Calculated properties

At the Boltzmann equation in r2SCAN level, Sr3AsP (Pnma) (temperature: 300) shows an average lattice thermal conductivity at 300 K (r2SCAN) of 1.68 W/m-K, a smallest principal value of the lattice thermal conductivity tensor at 300 K from the Boltzmann transport equation with r²SCAN of 1.12 W/m-K, a ratio of largest to smallest principal lattice thermal conductivity at 300 K from the phonon Boltzmann equation at the r²SCAN level of 2.08, an average phonon broadening relative to mode frequency at 300 K from the BTE with the r2SCAN functional of 1.91 % and a r2SCAN BTE coherent share of κ_lat at 300 K of 12.04 %.
According to r2SCAN, from the Fermi surface, LiSc2Os (Fm-3m) has a mean free-carrier plasma frequency ωpl of 4.36 eV.
According to r²SCAN, Ga4GeSb2Se (I-4) has an E_form of -0.3 eV per atom.
At the AMSET without the carriers' screening of phonons (r2SCAN's bands fitted to HSE06's, with spin-orbit coupling) level, AsSe2 (C2) shows a POP share of the total electron scattering rate at 600 K (pure crystal) of 75 %, an n-type power factor anisotropy at 600 K (AMSET, best-axis peak over worst-axis value at the same doping) of 1.7, a peak n-type thermoelectric power factor S²σ at 600 K along the most favorable axis, from AMSET of 19.7 μW/(cm K²), an electrical conductivity at an electron concentration of 10¹⁹ cm⁻³ and 600 K (AMSET) of 18 S/cm and a μe (n = 10¹⁹ cm⁻³, 600 K, AMSET) of 11 cm² V⁻¹ s⁻¹.
According to r²SCAN, La3Sb5O12 (I-43m) (temperature: 300, grain: 20) has a lattice contribution to the thermal conductivity at 300 K, maximized over direction (Boltzmann equation, r2SCAN functional) of 1.69 W/m-K, an isotopically pure average lattice thermal conductivity at 300 K (r2SCAN, BTE) of 1.69 W/m-K, a 4ph scattering rate Γ_4ph normalised by the total rate for heat-carrying modes at 300 K (BTE with r2SCAN force constants) of 9.0 %, a r2SCAN BTE mean free path Λ50 at 50% thermal conductivity accumulation at 300 K of 49.9 nm, a lattice thermal conductivity along the a axis at 300 K from the Boltzmann transport equation with r2SCAN of 1.69 W/m-K and a r2SCAN lattice thermal conductivity κL in the b direction at 300 K from the phonon Boltzmann equation of 1.69 W/m-K.
According to r2SCAN+rVV10, BaAgIn4 (Cmcm) has a frequency of the highest optical mode at q = 0 neglecting LO–TO splitting of 161 1/cm, a minimum optical vibrational frequency of 35 1/cm and a ν(Ba) for oscillation in unison with its own images of 92 1/cm.
At the r2SCANh level, cubic Mg2Si (remark: without LO-TO splitting) shows a highest phonon wavenumber at q = 0 (without LO–TO splitting) of 286 1/cm. Experiment gives it a highest zone-centre phonon of 267 cm⁻¹ (at 300 K).
According to r²SCAN, Ta3N (P6322) has a mass per unit volume of 15.68 g/cc, a decomposition energy (negative if stable) of 51 meV per atom, an E_coh per atom of 7.89 eV per atom and a density of states at the Fermi energy of 0.70 per eV per atom.
At the HSE level, CaIn2P2 (P6_3/mmc) shows a calculated band gap Eg of 1.1 eV.
According to r²SCAN, the Fe3Co4Ga (113) surface (P4/mmm) has a surface energy per unit area of 2.6 J m-2.
At the HSE level, In2SbP (I-42d) shows a calculated minimum direct band gap of 0.70 eV, a mass per unit volume of 5.30 g/cc and a decomposition energy (negative if stable) of 27 meV per atom.
At the r²SCAN level, Sm5Pt2Te2 (Cmcm) shows a shear elastic modulus of 26 GPa and a tensile modulus of 69 GPa.
According to phonons alone in r2SCAN, at 300 K, Na2PdH2 (I4/mmm) has an electron mean free path λ at 300 K (r2SCAN, with any SOC correction) of 22.9 nm and a phonon-limited electrical resistivity at 300 K (r2SCAN, including any spin-orbit correction) of 39.69 uOhm cm.
According to r²SCAN, the (10-17) surface of BaSr4O5 (R-3m) has a surface energy per unit area of 0.7 J m-2.
At the r²SCAN level, YGa3N4 (Cm) shows a lattice contribution to the thermal conductivity at 300 K, maximized over direction (Boltzmann equation, r2SCAN functional) of 35.27 W/m-K.
At the r²SCAN level, Pu2Si3 (Cmcm) shows a width of the hyperbolic energy window of 0.00 eV, a C*ab of 5, a lightness in CIE L*a*b* colour space of 76.6, a CIELAB red–green component of -1, a CIE 1976 colour parameter b* of 5 and a lowest principal plasma energy of 0.37 eV.